We ran rev-vdW-DF2 on 1T-CrSe2 ((0001) in-plane biaxial strain of -0.75%) and found that its a is 3.461 angstrom, its lattice constant c is 5.673 angstrom, its volumetric mass density is 5.923 g/cm3, its average nearest-neighbor distance is 2.474 angstrom, its shortest Se–X distance (X in the first shell) is 2.474 angstrom and its largest Se–ligand distance in the first coordination shell is 2.474 angstrom. Measurements on unstrained CrSe2 (octahedral coordination, P-3m1) find a = 3.399, c = 5.915 Å. We ran DFT-PBE on Ta3NbTi2C6 (space group C2) (under 10 GPa pressure) and found that its a is 5.372 angstrom, its cell length b is 9.304 angstrom, its lattice constant c is 5.373 angstrom, its volumetric mass density is 10.54 g/cm3, its average nearest-neighbor distance is 2.173 angstrom and its shortest C–X distance (X in the first shell) is 2.157 angstrom. We ran DFT-r2SCAN on CuPt (space group P4/mmm) and found that its a is 2.742 angstrom, its lattice constant c is 10.73 angstrom, its volumetric mass density is 15.96 g/cm3, its average nearest-neighbor distance is 2.573 angstrom, its shortest Pt–X distance (X in the first shell) is 2.629 angstrom and its largest Pt–ligand distance in the first coordination shell is 2.818 angstrom. As measured, CuPt (hongshiite, R-3m) has a density of 15.63 g/cm³. When In2GaAlO6 (space group R3) is calculated with DFT-PBEsol, the a is 5.177 angstrom, the lattice constant c is 14.05 angstrom, the volumetric mass density is 6.451 g/cm3 and the average nearest-neighbor distance is 1.964 angstrom. When K2GeAs2 (space group Ibam) ((001) in-plane biaxial strain of +1%) is calculated with DFT-PBEsol, the a is 7.012 angstrom, the cell length b is 13.41 angstrom, the lattice constant c is 6.533 angstrom, the volumetric mass density is 3.252 g/cm3, the average nearest-neighbor distance is 2.839 angstrom and the shortest K–X distance (X in the first shell) is 3.400 angstrom. As measured, K2GeAs2 (Ibam) has a = 7.028, b = 13.292, c = 6.548 Å (diffraction, on the paper's own axes). We ran DFT-PBEsol on a 2D sheet of MoO3 and found that its a is 3.672 angstrom, its cell length b is 3.853 angstrom, its average nearest-neighbor distance is 1.760 angstrom, its height difference Δz between the highest and lowest atoms is 6.276 angstrom, its shortest Mo–X distance (X in the first shell) is 1.672 angstrom and its largest Mo–ligand distance in the first coordination shell is 2.116 angstrom. When HfTi2MoN4 (space group P3m1) is calculated with DFT-PBE, the a is 2.973 angstrom, the lattice constant c is 10.73 angstrom, the volumetric mass density is 8.614 g/cm3, the average nearest-neighbor distance is 2.151 angstrom, the shortest N–X distance (X in the first shell) is 2.114 angstrom and the largest N–ligand distance in the first coordination shell is 2.296 angstrom. We ran PBE+D3(BJ) on As (space group Cmce) and found that its a is 3.750 angstrom, its cell length b is 10.83 angstrom, its lattice constant c is 4.272 angstrom, its volumetric mass density is 5.738 g/cm3, its average nearest-neighbor distance is 2.490 angstrom and its minimum pair distance r_min around As sites is 2.490 angstrom. When As (Cmce) is measured, a = 3.64, b = 11.09, c = 4.46 Å (orthorhombic black-phosphorus type, X-ray diffraction, on the paper's own axes) and the density is 5.577 g/cm³ (arsenolamprite, calculated from X-ray cell). We ran DFT (LDA) on La2RuAlO6 (space group P4/mmm) (under 12 GPa pressure) and found that its a is 5.339 angstrom, its lattice constant c is 3.725 angstrom, its volumetric mass density is 7.848 g/cm3, its average nearest-neighbor distance is 1.997 angstrom, its shortest O–X distance (X in the first shell) is 1.816 angstrom and its largest O–ligand distance in the first coordination shell is 1.959 angstrom. We ran DFT-PBEsol on Fe2PtPd (space group I4/mmm) and found that its a is 3.790 angstrom, its lattice constant c is 7.399 angstrom, its volumetric mass density is 12.91 g/cm3 and its average nearest-neighbor distance is 2.648 angstrom. We ran DFT-PBE on rutile SnO2 (space group P42/mnm) and found that its a is 4.832 angstrom, its lattice constant c is 3.243 angstrom, its volumetric mass density is 6.611 g/cm3, its average nearest-neighbor distance is 2.092 angstrom, its shortest O–X distance (X in the first shell) is 2.092 angstrom and its largest O–ligand distance in the first coordination shell is 2.095 angstrom. When SnO2 (P42/mnm) is measured, a = 4.74, c = 3.19 Å (rutile) and the density is 6.95 g/cm³ (cassiterite, single crystal). We ran DFT-PBE on HgZn3Se2Te2 (space group P3m1) ((0001) in-plane biaxial strain of +1.5%) and found that its a is 4.346 angstrom, its lattice constant c is 14.09 angstrom, its volumetric mass density is 5.838 g/cm3, its average nearest-neighbor distance is 2.608 angstrom, its shortest Te–X distance (X in the first shell) is 2.667 angstrom and its largest Te–ligand distance in the first coordination shell is 2.811 angstrom. When wurtzite InAs (space group P63mc) is calculated with DFT-PBE, the a is 4.367 angstrom, the lattice constant c is 7.174 angstrom, the volumetric mass density is 5.317 g/cm3 and the average nearest-neighbor distance is 2.678 angstrom. In experiments on InAs (P63mc), a = 4.274 Å (wurtzite). In experiments on InAs (F-43m), the density is 5.68 g/cm³ (300 K). We ran DFT-PBE on Ni21Sn2P6 (space group Fm-3m) and found that its a is 11.10 angstrom. When it is measured, a = 11.117 Å (T2, C6Cr23 type, powder, X-ray diffraction). When Nb2W2Mo (space group Cm) (+1.5% biaxial strain in the (001) plane) is calculated with DFT-r2SCAN, the a is 13.39 angstrom, the cell length b is 4.623 angstrom, the lattice constant c is 2.742 angstrom, the volumetric mass density is 12.83 g/cm3, the average nearest-neighbor distance is 2.742 angstrom and the shortest W–X distance (X in the first shell) is 2.742 angstrom. When ZrPtS4 (space group P2/c) is calculated with PBE+D3(BJ), the a is 5.682 angstrom, the cell length b is 6.883 angstrom, the lattice constant c is 6.161 angstrom, the volumetric mass density is 5.716 g/cm3, the average nearest-neighbor distance is 2.440 angstrom and the angle β between the conventional lattice vectors a and c is 91.61 °. When AlCl3 (space group C2/m) ((001) in-plane biaxial strain of +1%) is calculated with PBE+D3(BJ), the a is 5.991 angstrom, the cell length b is 10.37 angstrom, the lattice constant c is 6.145 angstrom, the volumetric mass density is 2.446 g/cm3, the average nearest-neighbor distance is 2.336 angstrom and the shortest Cl–X distance (X in the first shell) is 2.336 angstrom. In experiments on AlCl3 (C2/m), a = 5.914, b = 10.234, c = 6.148 Å (diffraction structure refinement, on the paper's own axes). In experiments on unstrained AlCl3 (C2/m), the density is 2.44 g/cm³ (given as relative density). We ran DFT-PBE on SmCo4In2Si4 (space group I-42m) and found that its a is 6.607 angstrom and its lattice constant c is 7.890 angstrom. We ran DFT-PBE on Mo2SbS2 (space group P21/m) (uniaxial [001] strain of -3%) and found that its a is 6.631 angstrom, its cell length b is 3.221 angstrom, its lattice constant c is 9.238 angstrom, its volumetric mass density is 6.594 g/cm3, its average nearest-neighbor distance is 2.465 angstrom and its shortest Mo–X distance (X in the first shell) is 2.362 angstrom. As measured, Mo2SbS2 (P21/m) has a = 6.509, b = 3.182, c = 9.355 Å (powder X-ray diffraction, on the paper's own axes). We ran DFT-PBEsol on tetragonal BaFe2As2 (space group I4/mmm) (uniaxial [001] strain of +0.8%) and found that its a is 3.891 angstrom, its lattice constant c is 12.45 angstrom, its volumetric mass density is 7.027 g/cm3, its average nearest-neighbor distance is 2.500 angstrom, its shortest Ba–X distance (X in the first shell) is 3.349 angstrom and its largest Ba–ligand distance in the first coordination shell is 4.317 angstrom. When unstrained BaFe2As2 (I4/mmm) is measured, a = 3.963, c = 13.022 Å (powder XRD). When CoZn (space group P6/mmm) (no spin) is calculated with DFT-PBE, the a is 4.859 angstrom, the lattice constant c is 4.164 angstrom, the volumetric mass density is 7.275 g/cm3 and the average nearest-neighbor distance is 2.456 angstrom. When MnFePtNi (space group P4mm) is calculated with DFT-PBEsol, the a is 2.685 angstrom, the lattice constant c is 6.983 angstrom, the volumetric mass density is 12.02 g/cm3, the average nearest-neighbor distance is 2.527 angstrom, the shortest Ni–X distance (X in the first shell) is 2.476 angstrom and the largest Ni–ligand distance in the first coordination shell is 2.685 angstrom. When CrFePtNi (space group Pmm2) ((100) in-plane biaxial strain of +1.5%) is calculated with DFT-r2SCAN, the a is 2.683 angstrom, the cell length b is 3.672 angstrom, the lattice constant c is 5.342 angstrom, the volumetric mass density is 11.41 g/cm3, the average nearest-neighbor distance is 2.547 angstrom and the shortest Fe–X distance (X in the first shell) is 2.482 angstrom. When Gd2Co12P7 (space group P-6) is calculated with PBE+U, the a is 9.029 angstrom and the lattice constant c is 3.598 angstrom.